How well do first-principles methods describe C14S4F8 (P21/c)?

Volume. Calculations give 13.67 Å³/atom with r2SCAN+D4 and 13.31 Å³/atom with r2SCAN+rVV10. Measurements give 14.04 Å³/atom (293 K, diffraction).